B$_6$Co$_{20}$Mn$_3$ (space group Fm$\bar{3}$m, No. 225); r2SCAN meta-GGA; cell volume per atom 9.8 Å³ per atom
C$_3$Cd$_2$V$_4$ (space group P$\bar{3}$m1, No. 164); r2SCAN meta-GGA; cell volume per atom 12.0 Å³ per atom
AcNaSeTe (space group R3m, No. 160); r2SCAN+rVV10; cell volume per atom 33.1 Å³ per atom
Cr3MoO6 (space group R3); r2SCAN+U; cell volume per atom 10.3 Å³ per atom
double perovskite La$_2$MnNiO$_6$ (space group P2$_1$/c, No. 14); r2SCAN+U; cell volume per atom 11.7 Å³ per atom
gamma-Li$_3$O$_4$V; r2SCAN+U; cell volume per atom 10.7 Å³ per atom; vs experiment: Li3O4V (Pmn21): volume 10.65 Å³/atom (diffraction)
FeNi$_8$O$_9$ (space group I4/mmm, No. 139); r2SCAN+U; cell volume per atom 9.3 Å³ per atom
PbSe$_2$Sr (space group Fd$\bar{3}$m, No. 227); HSEsol; cell volume per atom 29.3 Å³ per atom
La$_2$MgN$_5$ScSi (space group P$\bar{1}$, No. 2); r2SCAN+rVV10; cell volume per atom 13.1 Å³ per atom
PbReO4 (space group Cmcm); r2SCAN meta-GGA; cell volume per atom 13.6 Å³ per atom
CoMnO$_2$ (space group R$\bar{3}$m, No. 166); r2SCAN meta-GGA; cell volume per atom 10.1 Å³ per atom
MgBe2H6 (space group Ibam); r2SCAN meta-GGA; cell volume per atom 9.6 Å³ per atom